First-principles data

| crystal | space group | case | experiment | theory | remark | result |
|---|---|---|---|---|---|---|
| YbNaS2 | No. 166 | - | volume 21.68 Å³/atom (293 K, diffraction) | DFT (PBEsol) | - | volume 21.3 Å³ per atom |
| GaInSe3 | No. 161 | (11-20)-oriented surface, 10.2 Å thick | - | DFT (r2SCAN) | - | calculated band gap 0.85 eV |
| Ti2WGe6 | C222 | - | - | LAK | - | density of states within about 0.4 eV of the Fermi level 0.311 states/eV per atom |
| TiHf5N6 | No. 164 | tantalum substitutional on hafnium (TaHf) (site 2 of 3), substitution level 1/20 | - | DFT (PBE) | doubtful | substitution energy 1.54 eV |